Calculated properties

rev-vdW-DF2 run on TiMo [Pm-3m] finished: volume = 16 Å³ per atom
rSCAN run on rhombohedral KLaS2 [R-3m] finished: volume = 29 Å³ per atom [measured: volume 28.79 Å³/atom (300 K, diffraction)]
DFT-PBEsol run on alpha-YC2, uniaxial strain ε = -2% along [001] finished: density of states within about 0.2 eV of the Fermi level = 0.241 states/eV per atom, mean Fermi velocity = 9.774 10⁵ m/s, Drude plasma energy (mean over directions) = 7.149 eV, Drude plasma energy (in the basal plane) = 6.610 eV, Drude plasma energy (along c) = 8.120 eV, resistivity times mean free path, ρλ (mean over directions) = 10.14 10⁻¹⁶ Ω m²
GFN1-xTB (tight binding) run on hexagonal SiSn [P-6m2] finished: volume = 27 Å³ per atom